How well do first-principles methods describe C8H11Cl2CuN2 (P-1)?

Volume: experiment: 10.51 Å³/atom (193 K, diffraction) | calculated: r2SCAN+rVV10 9.94 Å³/atom